Calculated properties

DFT (r2SCAN) gives Nb2HfCN2 (P3m1, trigonal) (+3% (0001) biaxial strain) a near-Fermi-level density of states (DOS, window half-width ≈ 0.2 eV) of 0.374 states/eV per atom.

DFT (LDA) gives Te (Cmmm, orthorhombic) a θD from the mean sound velocity of 124.8 K. In the lab, Te (P3121) shows a Debye temperature of 153.15 K.

DFT-PBEsol gives Ni6Ge2P (P-62m) (+2% biaxial strain in the (0001) plane) a near-Fermi-level density of states (DOS, window half-width ≈ 0.2 eV) of 0.218 states/eV per atom, a strain-induced change in total energy of 3.932 meV atom⁻¹ and an average in-plane stress (tensile positive) of 2.244 GPa.

PET-OMat-S (machine-learned potential) gives Al10NbW (P312, trigonal) (under uniaxial strain of -2% in the [0001] direction) a strain-induced change in total energy of 4.238 meV atom⁻¹ and a tension-positive uniaxial stress of -4.280 GPa.

DFT (LDA) gives rutile RuO2 a near-Fermi-level density of states (DOS, window half-width ≈ 0.2 eV) of 0.571 states/eV per atom.

PBE+D3 gives SnAu (R-3m, rhombohedral) a near-Fermi-level density of states (DOS, window half-width ≈ 0.2 eV) of 0.415 states/eV per atom, a mean Fermi speed of 13.39 10⁵ m/s and a total-energy difference E − E_P63/mmc of -19.65 meV atom⁻¹.

r²SCAN+rVV10 predicts that SnPbSSe (Amm2, orthorhombic) (under uniaxial strain of +0.8% in the [100] direction) has a calculated energy gap of 0.90 eV.

DFT (LDA) predicts that MoW2GeSi5 (Fmm2, orthorhombic) (under biaxial strain of +2.4% in the (001) plane, other dimensions fixed) (remark: doubtful) has a near-Fermi-level density of states (DOS, window half-width ≈ 0.2 eV) of 0.098 states/eV per atom.

rev-vdW-DF2 predicts that AlGa3Hf4 (Pmmm, orthorhombic) has a calculated energy gap of 0.00 eV.

HSE06@PBE predicts that beta-Si3N4 has a calculated min. direct gap of 5.959 eV. When Si3N4 (cubic spinel, Fd-3m) is measured, the band gap is 4.8 eV (powder, soft X-ray absorption and emission spectroscopy).

DFT (r2SCAN) predicts that Al2GaInO6 (R3, rhombohedral) (ordered R3 structure with 75% unlike-atom pairs) has a cell length a of 5.026 angstrom, a unit cell dimension c of 13.41 angstrom, a D_calc of 5.679 g/cm^3 and an avg. NN distance rNN of 1.920 angstrom.

MACE-MPA-0 (machine-learned potential) gives GeSi2N4 (Pm, monoclinic) (+1.5% (001) biaxial strain) a strain-induced change in total energy of 6.068 meV atom⁻¹ and an average in-plane stress (tensile positive) of 5.622 GPa.

MACE-MPA-0 (machine-learned potential) predicts that Ga4InAs5 (I-4, tetragonal) has a formation energy of -0.32 eV/atom.

PET-OMat-S+D3(BJ) (machine-learned potential) gives Zn2Na2O3 (P43212, tetragonal) (+1% (100) biaxial strain) an average volume per atom of 13.0 Å3/atom. Experiment gives unstrained Zn2Na2O3 (P21/c) a volume of 12.91 Å³/atom (diffraction).

WC predicts that SnBi (Pm-3m) (remark: doubtful: it includes the strain energy of another functional's geometry) has a total-energy difference E − E_Cmce of 45.31 meV atom⁻¹.

DFT-PBEsol predicts that Cd2Zn2Se2TeS (P3m1) has a stiffness matrix element C44 of 16.13 GPa, a νH of 0.344, an isotropic aggregate VP of 3.829 km s⁻¹, a transverse wave speed cT in a polycrystalline solid of 1.868 km s⁻¹ and a θD from the mean sound velocity of 211.8 K.